compound & space group & theory & result & lab value \\
\hline
Br6 Fr2 In1 Y1 & Fm$\bar{3}$m, no. 225 & r²SCAN+rVV10 & E(VB) − E(VB−1) 1.80 eV & - \\
MoMn4SiC & Cmc21 & r2SCAN meta-GGA & Mo 4d projected DOS at the Fermi level (states/eV per Mo atom) 0.42; Mn 3d projected DOS at the Fermi level (states/eV per Mn atom) 0.27; Si 3p projected DOS at the Fermi level (states/eV per Si atom) 0.066; C 2p projected DOS at the Fermi level (states/eV per C atom) 0.058 & - \\
Cu1 Pd2 Rh1 & P4/mmm, no. 123 & r2SCAN meta-GGA & bulk modulus B$_0$ 194 GPa & - \\
Bi2 Mg1 & P4/nmm, no. 129 & r²SCAN+rVV10 & wavelength at the reflectance minimum 480 nm; reflectivity at the dip wavelength 55 % & - \\
V2Cr2Al & R-3m & r2SCAN meta-GGA & color coordinate L* 80; colour parameter a* -2; b* 1; metric chroma C*$_{ab}$ 2 & - \\
Bi1 Ca1 Cr1 O5 & P2$_1$/c, no. 14 & r²SCAN+U & energy above the convex hull 52 meV per atom; mass density 4.98 g/cm³; E$_{form}$ (SOC) -2.088 eV/atom & - \\
Ag2 Cl6 F1 & C2/c, no. 15 & r²SCAN+rVV10 & mean Bader effective charge Q$_B$ of Ag 0.98 e; mean Bader effective charge Q$_B$ of Cl -0.23 e; mean Bader effective charge Q$_B$ of F -0.60 e & - \\
Hf3RhIr2 & P4/mmm & r2SCAN meta-GGA & NN Hf–Ir separation 2.82 Å; NN Hf–Rh separation 2.83 Å & - \\
Ga3 V13 & Amm2, no. 38 & r2SCAN meta-GGA & largest sphere-integrated spin magnetisation 1.47 μ_B & - \\
Au3 Ba1 Pd2 & P6/mmm, no. 191 & r2SCAN meta-GGA & ΔH$_f$ -0.55 eV/atom & - \\
Pd2 Rh1 Ru1 & R3m, no. 160 & r2SCAN meta-GGA & shear modulus G 83.7 GPa; modulus of elasticity in tension 224 GPa; negative ratio of transverse to axial strain 0.34; mass density 12.1 g/cm³; K 233 GPa; universal anisotropy factor A$_U$ 0.51 & - \\
TiPtAl & P63/mmc & r2SCAN meta-GGA & Drude plasma energy ħΩ_p 3.43 eV; RMS Fermi velocity 3.89 ×10⁵ m/s; resistivity–mean free path product (ρλ) 17.4 ×10⁻¹⁶ Ω m²; lowest free-carrier plasma energy 3.04 eV; maximum plasma frequency 3.62 eV; ρ × λ (best axis) 16.2 ×10⁻¹⁶ Ω m² & - \\
Ag8SnSe6 & Pmn21 & HSE06 hybrid DFT & theoretical min. direct gap 0.83 eV; theoretical E$_{gap}$ with SO coupling 0.80 eV; theoretical direct gap E$_g$,dir with spin-orbit coupling included 0.80 eV & band gap 0.82 eV, band gap 0.8 eV (powder, optical absorption) \\
Ce2 Pd1 Pt2 Sn3 Yb1 & Amm2, no. 38 & r2SCAN meta-GGA & Sn 5s projected DOS at the Fermi level (states/eV per Sn atom) 0.025; Sn 5p projected DOS at the Fermi level (states/eV per Sn atom) 0.20 & - \\
Au1 Ba1 Ni1 P1 & P4/nmm, no. 129 & r2SCAN meta-GGA & Ba 5d projected DOS at the Fermi level (states/eV per Ba atom) 0.55; Ni 3d projected DOS at the Fermi level (states/eV per Ni atom) 0.83; Au 5d projected DOS at the Fermi level (states/eV per Au atom) 0.047; P 3p projected DOS at the Fermi level (states/eV per P atom) 0.50 & - \\
Au8 Ga1 Si2 & C2/m, no. 12 & r2SCAN meta-GGA & Au 5d projected DOS at the Fermi level (states/eV per Au atom) 0.077; Ga 4s projected DOS at the Fermi level (states/eV per Ga atom) 0.098; Ga 4p projected DOS at the Fermi level (states/eV per Ga atom) 0.34; Si 3p projected DOS at the Fermi level (states/eV per Si atom) 0.31 & - \\
MnSb4SeS6 & C2/m & r²SCAN+rVV10 shifted to the HSE06 gap & long-wavelength refractive index 3.81; ε$_∞$ 14.5; real part of the complex refractive index at 589 nm 4.13; long-wavelength birefringence 1.016; birefringence at a wavelength of 589 nm 0.753; optical absorption edge at 1 μm⁻¹ (direct transitions only) 1.15 eV & - \\
Ba1 La2 O10 Ti3 & P2$_1$/m, no. 11 & r2SCAN meta-GGA & ΔH$_f$ -3.57 eV/atom & - \\
Nb3Cr2Mn7 & R-3m & r2SCAN meta-GGA & atomic volume 14.6 Å³ per atom & - \\
Al1 Cl6 Co1 & C2, no. 5 & r²SCAN+U+rVV10 & hole effective mass at 13° from [101] 1.9 m₀; m*$_h$,b 2.3 m₀; hole effective mass at 15° from [10$\bar{1}$] 12 m₀ & - \\
Cr2 O9 P2 & Pnma, no. 62 & r²SCAN+U & magnetization M 0.31 μB per atom & - \\
Ge2 La1 Nb1 Ti1 & I$\bar{4}$m2, no. 119 & r2SCAN meta-GGA & n(Nb 4d) per atom summed over filled states 4.4; Nb 4d-band center vs. E$_F$ (occupied states) -1.61 eV; n(Ge 4s) per atom summed over filled states 1.3; Ge 4s-band center vs. E$_F$ (occupied states) -8.63 eV; n(Ge 4p) per atom summed over filled states 3.0; Ge 4p-band center vs. E$_F$ (occupied states) -2.52 eV & - \\
Cd2 Cs3 Ge2 Rb1 & Pm, no. 6 & r2SCAN meta-GGA & ΔH$_f$ -0.20 eV/atom & - \\
SrGe2O5 & Cmce & r2SCAN meta-GGA & bulk modulus B$_0$ 123 GPa & - \\